Compound & Space group & Case & Theory & Result & experiment \\
\hline
Al4Li5 & No. 12 & Ge_Al center (next to 3 Al and 11 Li), site fraction 1/32 & DFT (r2SCAN) & a-axis lattice constant 7.706 angstrom; b-axis lattice constant 4.444 angstrom; c lattice constant 8.386 angstrom; average bond length at the dopant site (14 nearest neighbors) 2.928 angstrom; ΔV_atom/V_atom -0.336 % & - \\
W4ZrHf & No. 216 & Cr_W center, site fraction 1/16 & DFT (PBE) & a-axis lattice constant 7.608 angstrom; average bond length at the dopant site (6 nearest neighbors) 2.638 angstrom; ΔV_atom/V_atom -1.180 % & - \\
Ta4W2CN5 & Pm & O substituting for N (site 5 of 5), 1 in 10 & DFT (r2SCAN) & a-axis lattice constant 5.268 angstrom; b-axis lattice constant 2.916 angstrom; c lattice constant 8.891 angstrom; average bond length at the dopant site (5 nearest neighbors) 2.207 angstrom; ΔV_atom/V_atom 0.392 % & - \\
Zn3GeO4 & R3m & - & rev-vdW-DF2 & a-axis lattice constant 3.330 angstrom; c lattice constant 31.12 angstrom & - \\
CaN2 & No. 139 & Sr_Ca center, site fraction 1/8 & DFT (PBEsol) & a-axis lattice constant 3.580 angstrom; c lattice constant 5.956 angstrom; average bond length at the dopant site (10 nearest neighbors) 2.614 angstrom; ΔV_atom/V_atom 2.523 % & - \\
Ti4C3N & No. 221 & F_N center, site fraction 1/4 & DFT (PBEsol) & a-axis lattice constant 4.287 angstrom; average bond length at the dopant site (6 nearest neighbors) 2.289 angstrom; ΔV_atom/V_atom 1.260 % & - \\
SnInAg6 & No. 25 & Mg_In center, site fraction 1/4 & DFT (PBE) & a-axis lattice constant 3.053 angstrom; b-axis lattice constant 9.563 angstrom; c lattice constant 5.365 angstrom; average bond length at the dopant site (12 nearest neighbors) 3.027 angstrom; ΔV_atom/V_atom -1.228 % & - \\
Ga3InN4 & No. 1 & - & DFT (r2SCAN) & a-axis lattice constant 3.271 angstrom; b-axis lattice constant 5.690 angstrom; c lattice constant 6.260 angstrom; density ρ 6.343 g/cc; mean nearest-neighbour distance 1.971 angstrom; mean In–neighbor distance (4 nearest neighbors) 2.110 angstrom & - \\
Sn3Cu2Au & No. 8 & - & DFT (PBE) & a-axis lattice constant 12.85 angstrom; b-axis lattice constant 4.289 angstrom; c lattice constant 9.101 angstrom; cell angle beta (conventional cell) 90.27 degrees & - \\
PtSeTe & No. 156 & Br_Se center, site fraction 1/9 & PBE+D3(BJ) & a-axis lattice constant 3.929 angstrom; c lattice constant 4.953 angstrom; average bond length at the dopant site (3 nearest neighbors) 2.724 angstrom; ΔV_atom/V_atom 1.378 % & - \\
2H-MoSe2 & P63/mmc & In substituting for Mo, 1 in 8 & PBE+D3(BJ) & a-axis lattice constant 3.328 angstrom; c lattice constant 12.70 angstrom; average bond length at the dopant site (6 nearest neighbors) 2.690 angstrom; ΔV_atom/V_atom 2.896 % & - \\
GaIn2Sb3 & No. 156 & - & DFT (r2SCAN) & a-axis lattice constant 4.537 angstrom; c lattice constant 11.15 angstrom & - \\
NbLaBa2O6 & No. 12 & Sc_La center, site fraction 1/4 & DFT (PBEsol) & a-axis lattice constant 10.41 angstrom; b-axis lattice constant 5.992 angstrom; c lattice constant 6.040 angstrom; average bond length at the dopant site (6 nearest neighbors) 2.157 angstrom; ΔV_atom/V_atom -2.522 % & - \\
CuPt3 & No. 47 & - & DFT (PBE) & a-axis lattice constant 2.766 angstrom; b-axis lattice constant 3.916 angstrom; c lattice constant 5.485 angstrom; density ρ 18.14 g/cc; mean nearest-neighbour distance 2.710 angstrom; shortest interatomic contact 2.678 angstrom & - \\
Ni2TiBe & No. 123 & W_Ti center, 25% W doping & DFT (PBEsol) & a-axis lattice constant 2.590 angstrom; c lattice constant 6.372 angstrom; average bond length at the dopant site (12 nearest neighbors) 2.608 angstrom; ΔV_atom/V_atom 0.021 % & - \\
InSbSe3 & No. 160 & - & PBE+D3(BJ) & a-axis lattice constant 4.004 angstrom; c lattice constant 27.61 angstrom; density ρ 6.152 g/cc; mean nearest-neighbour distance 2.764 angstrom; average spacing between adjacent layers 9.204 angstrom & InSbSe3 (α, orthorhombic): density = 6.07 g/cm³ \\
GaCrO3 & No. 161 & Ge_Ga center, 25% Ge doping & DFT (r2SCAN) & a-axis lattice constant 5.029 angstrom; c lattice constant 13.56 angstrom; average bond length at the dopant site (6 nearest neighbors) 1.940 angstrom; ΔV_atom/V_atom 1.390 % & - \\
Mg3Cd & - & (0001) film, about 10 Å thick & DFT (PBE) & a-axis lattice constant 6.299 angstrom; mean nearest-neighbour distance 3.137 angstrom; distance between the outermost atomic planes 7.919 angstrom & - \\
ZnSr2N2 & No. 139 & - & DFT (PBEsol) & a-axis lattice constant 3.816 angstrom; c lattice constant 12.69 angstrom & a = 3.857, c = 12.935 Å (diffraction) \\
AlMoNbC & No. 187 & - & DFT (PBE) & a-axis lattice constant 3.076 angstrom; c lattice constant 13.65 angstrom & - \\
Mo2WTaS8 & No. 25 & Cl_S center (next to 1 Mo and 2 W), site fraction 1/16 & r²SCAN+rVV10 & a-axis lattice constant 3.216 angstrom; b-axis lattice constant 12.12 angstrom; c lattice constant 5.573 angstrom; average bond length at the dopant site (3 nearest neighbors) 2.488 angstrom; ΔV_atom/V_atom -1.463 % & - \\
Hg2SiO4 & No. 70 & - & PBE+D3(BJ) & a-axis lattice constant 6.531 angstrom; b-axis lattice constant 10.85 angstrom; c lattice constant 11.38 angstrom & - \\
SnGeCSi5 & No. 1 & - & DFT (r2SCAN) & a-axis lattice constant 3.756 angstrom; b-axis lattice constant 6.564 angstrom; c lattice constant 6.565 angstrom & - \\
ZnMgO2 & No. 115 & Al_Zn center, site fraction 1/8 & DFT (PBE) & a-axis lattice constant 3.279 angstrom; c lattice constant 4.560 angstrom; average bond length at the dopant site (4 nearest neighbors) 1.814 angstrom; ΔV_atom/V_atom 0.079 % & - \\